Compound, Space group, Theory, Result, measured
Y3IrGa5, P-62m, r²SCAN, 11 component of the elastic stiffness tensor in Voigt notation 161 GPa; 12 component of the elastic stiffness tensor in Voigt notation 48.4 GPa; 13 component of the elastic stiffness tensor in Voigt notation 65.5 GPa; 33 component of the elastic stiffness tensor in Voigt notation 186 GPa; 44 component of the elastic stiffness tensor in Voigt notation 82.6 GPa, -
NbP2S8, P-4n2, r²SCAN, 11 component of the elastic stiffness tensor in Voigt notation 49.7 GPa; 12 component of the elastic stiffness tensor in Voigt notation 13.8 GPa; 13 component of the elastic stiffness tensor in Voigt notation 8.6 GPa; 33 component of the elastic stiffness tensor in Voigt notation 11.3 GPa; 44 component of the elastic stiffness tensor in Voigt notation 3.6 GPa; 66 component of the elastic stiffness tensor in Voigt notation 12.2 GPa, -
VW₂Mo₂, C2/m, r²SCAN, 44 component of the elastic stiffness tensor in Voigt notation 135 GPa; 55 component of the elastic stiffness tensor in Voigt notation 145 GPa; 66 component of the elastic stiffness tensor in Voigt notation 129 GPa; 15 component of the elastic stiffness tensor in Voigt notation 15.3 GPa; 25 component of the elastic stiffness tensor in Voigt notation -25.3 GPa; 35 component of the elastic stiffness tensor in Voigt notation 11.5 GPa, -
Sc3ZnGa, Cmcm, r²SCAN, 44 component of the elastic stiffness tensor in Voigt notation 74.6 GPa; 55 component of the elastic stiffness tensor in Voigt notation 29.2 GPa; 66 component of the elastic stiffness tensor in Voigt notation 74.4 GPa, -
Sc₃Te₂Se₂, C2/m, r2SCAN+rVV10, 11 component of the elastic stiffness tensor in Voigt notation 84.7 GPa; 12 component of the elastic stiffness tensor in Voigt notation 37.8 GPa; 13 component of the elastic stiffness tensor in Voigt notation 31.9 GPa; 22 component of the elastic stiffness tensor in Voigt notation 103 GPa; 23 component of the elastic stiffness tensor in Voigt notation 22.0 GPa; 33 component of the elastic stiffness tensor in Voigt notation 97.7 GPa, -
TiMoAs₂, Pmc2₁, r²SCAN, 11 component of the elastic stiffness tensor in Voigt notation 191 GPa; 12 component of the elastic stiffness tensor in Voigt notation 105 GPa; 13 component of the elastic stiffness tensor in Voigt notation 85.4 GPa; 22 component of the elastic stiffness tensor in Voigt notation 263 GPa; 23 component of the elastic stiffness tensor in Voigt notation 127 GPa; 33 component of the elastic stiffness tensor in Voigt notation 227 GPa, -
P₄S₆, P2₁/m, r2SCAN+rVV10, 11 component of the elastic stiffness tensor in Voigt notation 23.5 GPa; 12 component of the elastic stiffness tensor in Voigt notation 7.6 GPa; 13 component of the elastic stiffness tensor in Voigt notation 7.1 GPa; 22 component of the elastic stiffness tensor in Voigt notation 28.8 GPa; 23 component of the elastic stiffness tensor in Voigt notation 5.9 GPa; 33 component of the elastic stiffness tensor in Voigt notation 19.3 GPa, -
YLF (LiYF₄), -, r²SCAN, 11 component of the elastic stiffness tensor in Voigt notation 126 GPa; 12 component of the elastic stiffness tensor in Voigt notation 57.2 GPa; 13 component of the elastic stiffness tensor in Voigt notation 64.8 GPa; 33 component of the elastic stiffness tensor in Voigt notation 171 GPa; 44 component of the elastic stiffness tensor in Voigt notation 40.7 GPa; 66 component of the elastic stiffness tensor in Voigt notation 23.4 GPa, "C11 = 121 GPa (single crystal), C12 = 60.9 GPa (ultrasonic), C13 = 52.6 GPa (tetragonal, single crystal, 298 K), C33 = 156 GPa (single crystal), C44 = 40.6 GPa (ultrasonic), C66 = 17.7 GPa (tetragonal, single crystal, 298 K)"
MgGe₄V₂O₁₂, P1, r2SCAN+U, 45 component of the elastic stiffness tensor in Voigt notation -15.4 GPa; 46 component of the elastic stiffness tensor in Voigt notation -22.7 GPa; 56 component of the elastic stiffness tensor in Voigt notation -8.6 GPa, -
Ba₂SiO₄, Pnma, r²SCAN, 11 component of the elastic stiffness tensor in Voigt notation 67.6 GPa; 12 component of the elastic stiffness tensor in Voigt notation 55.9 GPa; 13 component of the elastic stiffness tensor in Voigt notation 54.4 GPa; 22 component of the elastic stiffness tensor in Voigt notation 101 GPa; 23 component of the elastic stiffness tensor in Voigt notation 56.1 GPa; 33 component of the elastic stiffness tensor in Voigt notation 97.5 GPa, -
Mg₄RhCu₃, P4/mmm, r²SCAN, 11 component of the elastic stiffness tensor in Voigt notation 163 GPa; 12 component of the elastic stiffness tensor in Voigt notation 19.8 GPa; 13 component of the elastic stiffness tensor in Voigt notation 79.5 GPa; 33 component of the elastic stiffness tensor in Voigt notation 105 GPa; 44 component of the elastic stiffness tensor in Voigt notation 68.7 GPa; 66 component of the elastic stiffness tensor in Voigt notation 9.3 GPa, -
Ba₂YCu₅S₆, C2/m, r²SCAN, 11 component of the elastic stiffness tensor in Voigt notation 83.7 GPa; 12 component of the elastic stiffness tensor in Voigt notation 39.9 GPa; 13 component of the elastic stiffness tensor in Voigt notation 39.8 GPa; 22 component of the elastic stiffness tensor in Voigt notation 134 GPa; 23 component of the elastic stiffness tensor in Voigt notation 35.7 GPa; 33 component of the elastic stiffness tensor in Voigt notation 124 GPa, -
Y2SiO4(CO3), P-1, r²SCAN, 45 component of the elastic stiffness tensor in Voigt notation 12.4 GPa; 46 component of the elastic stiffness tensor in Voigt notation 5.8 GPa; 56 component of the elastic stiffness tensor in Voigt notation 1.8 GPa, -
EuNiIn₄, Cmcm, r²SCAN, 44 component of the elastic stiffness tensor in Voigt notation 32.2 GPa; 55 component of the elastic stiffness tensor in Voigt notation 48.4 GPa; 66 component of the elastic stiffness tensor in Voigt notation 36.9 GPa, -
Pt₃AuB, C2/m, r²SCAN, 44 component of the elastic stiffness tensor in Voigt notation 20.3 GPa; 55 component of the elastic stiffness tensor in Voigt notation 21.9 GPa; 66 component of the elastic stiffness tensor in Voigt notation 65.7 GPa; 15 component of the elastic stiffness tensor in Voigt notation 0.0 GPa; 25 component of the elastic stiffness tensor in Voigt notation 4.8 GPa; 35 component of the elastic stiffness tensor in Voigt notation -7.3 GPa, -
Ta5Pd, Cmmm, r²SCAN, 11 component of the elastic stiffness tensor in Voigt notation 265 GPa; 12 component of the elastic stiffness tensor in Voigt notation 151 GPa; 13 component of the elastic stiffness tensor in Voigt notation 183 GPa; 22 component of the elastic stiffness tensor in Voigt notation 324 GPa; 23 component of the elastic stiffness tensor in Voigt notation 169 GPa; 33 component of the elastic stiffness tensor in Voigt notation 282 GPa, -
Zr₄PdGe, P4/mcc, r²SCAN, 11 component of the elastic stiffness tensor in Voigt notation 204 GPa; 12 component of the elastic stiffness tensor in Voigt notation 96.9 GPa; 13 component of the elastic stiffness tensor in Voigt notation 81.9 GPa; 33 component of the elastic stiffness tensor in Voigt notation 217 GPa; 44 component of the elastic stiffness tensor in Voigt notation 52.2 GPa; 66 component of the elastic stiffness tensor in Voigt notation 31.6 GPa, -
NiPt₃B₂, C2/m, r²SCAN, 44 component of the elastic stiffness tensor in Voigt notation 64.8 GPa; 55 component of the elastic stiffness tensor in Voigt notation 64.3 GPa; 66 component of the elastic stiffness tensor in Voigt notation 132 GPa; 15 component of the elastic stiffness tensor in Voigt notation -37.2 GPa; 25 component of the elastic stiffness tensor in Voigt notation -34.7 GPa; 35 component of the elastic stiffness tensor in Voigt notation 57.4 GPa, -
Ca2Pt3AgAl4, P-4m2, r²SCAN, 11 component of the elastic stiffness tensor in Voigt notation 125 GPa; 12 component of the elastic stiffness tensor in Voigt notation 76.0 GPa; 13 component of the elastic stiffness tensor in Voigt notation 103 GPa; 33 component of the elastic stiffness tensor in Voigt notation 134 GPa; 44 component of the elastic stiffness tensor in Voigt notation 32.5 GPa; 66 component of the elastic stiffness tensor in Voigt notation 23.1 GPa, -
CaScAl2, P4/mmm, r²SCAN, 11 component of the elastic stiffness tensor in Voigt notation 64.6 GPa; 12 component of the elastic stiffness tensor in Voigt notation 48.2 GPa; 13 component of the elastic stiffness tensor in Voigt notation 48.1 GPa; 33 component of the elastic stiffness tensor in Voigt notation 75.6 GPa; 44 component of the elastic stiffness tensor in Voigt notation 66.5 GPa; 66 component of the elastic stiffness tensor in Voigt notation 75.3 GPa, -
ZrW₂O₈, C2/m, r2SCAN+rVV10, 11 component of the elastic stiffness tensor in Voigt notation 106 GPa; 12 component of the elastic stiffness tensor in Voigt notation 21.4 GPa; 13 component of the elastic stiffness tensor in Voigt notation 21.9 GPa; 22 component of the elastic stiffness tensor in Voigt notation 156 GPa; 23 component of the elastic stiffness tensor in Voigt notation 14.5 GPa; 33 component of the elastic stiffness tensor in Voigt notation 31.8 GPa, -
Ag₂Zn₄Ga, C2/m, r²SCAN, 46 component of the elastic stiffness tensor in Voigt notation 14.0 GPa, -
Sr₈Cu₃In₄N₅, Immm, r²SCAN, 11 component of the elastic stiffness tensor in Voigt notation 99.8 GPa; 12 component of the elastic stiffness tensor in Voigt notation 38.8 GPa; 13 component of the elastic stiffness tensor in Voigt notation 26.7 GPa; 22 component of the elastic stiffness tensor in Voigt notation 88.0 GPa; 23 component of the elastic stiffness tensor in Voigt notation 34.9 GPa; 33 component of the elastic stiffness tensor in Voigt notation 94.0 GPa, -
Ba₆Pd₂Au, C2/m, r2SCAN+rVV10, 46 component of the elastic stiffness tensor in Voigt notation 1.7 GPa, -
TlFeO₃, Pnma, r2SCAN+U, 11 component of the elastic stiffness tensor in Voigt notation 319 GPa; 12 component of the elastic stiffness tensor in Voigt notation 123 GPa; 13 component of the elastic stiffness tensor in Voigt notation 145 GPa; 22 component of the elastic stiffness tensor in Voigt notation 241 GPa; 23 component of the elastic stiffness tensor in Voigt notation 130 GPa; 33 component of the elastic stiffness tensor in Voigt notation 295 GPa, -
C₂H₃CuN₄, P2₁/c, r2SCAN+rVV10, 46 component of the elastic stiffness tensor in Voigt notation -0.1 GPa, -
SrY₂Si₂S₈, Cc, r²SCAN, 44 component of the elastic stiffness tensor in Voigt notation 8.6 GPa; 55 component of the elastic stiffness tensor in Voigt notation 12.8 GPa; 66 component of the elastic stiffness tensor in Voigt notation 14.9 GPa; 15 component of the elastic stiffness tensor in Voigt notation 2.7 GPa; 25 component of the elastic stiffness tensor in Voigt notation 2.0 GPa; 35 component of the elastic stiffness tensor in Voigt notation -1.7 GPa, -
ScPSe4, C2/m, r2SCAN+rVV10, 11 component of the elastic stiffness tensor in Voigt notation 77.1 GPa; 12 component of the elastic stiffness tensor in Voigt notation 23.6 GPa; 13 component of the elastic stiffness tensor in Voigt notation 14.3 GPa; 22 component of the elastic stiffness tensor in Voigt notation 46.6 GPa; 23 component of the elastic stiffness tensor in Voigt notation 11.9 GPa; 33 component of the elastic stiffness tensor in Voigt notation 24.8 GPa, -
Zr₂Zn₃In₃, Pmmm, r²SCAN, 11 component of the elastic stiffness tensor in Voigt notation 182 GPa; 12 component of the elastic stiffness tensor in Voigt notation 63.3 GPa; 13 component of the elastic stiffness tensor in Voigt notation 57.8 GPa; 22 component of the elastic stiffness tensor in Voigt notation 177 GPa; 23 component of the elastic stiffness tensor in Voigt notation 57.8 GPa; 33 component of the elastic stiffness tensor in Voigt notation 171 GPa, -
Sr₇Re₄O₁₉, C2/m, r²SCAN, 44 component of the elastic stiffness tensor in Voigt notation 60.4 GPa; 55 component of the elastic stiffness tensor in Voigt notation 69.7 GPa; 66 component of the elastic stiffness tensor in Voigt notation 41.0 GPa; 15 component of the elastic stiffness tensor in Voigt notation -0.5 GPa; 25 component of the elastic stiffness tensor in Voigt notation -6.4 GPa; 35 component of the elastic stiffness tensor in Voigt notation 2.2 GPa, -
Ce₄B₂N₅, C2/m, r²SCAN, 11 component of the elastic stiffness tensor in Voigt notation 293 GPa; 12 component of the elastic stiffness tensor in Voigt notation 77.5 GPa; 13 component of the elastic stiffness tensor in Voigt notation 71.1 GPa; 22 component of the elastic stiffness tensor in Voigt notation 220 GPa; 23 component of the elastic stiffness tensor in Voigt notation 78.7 GPa; 33 component of the elastic stiffness tensor in Voigt notation 292 GPa, -
Ca₃CuAg, P2₁/m, r²SCAN, 46 component of the elastic stiffness tensor in Voigt notation 2.3 GPa, -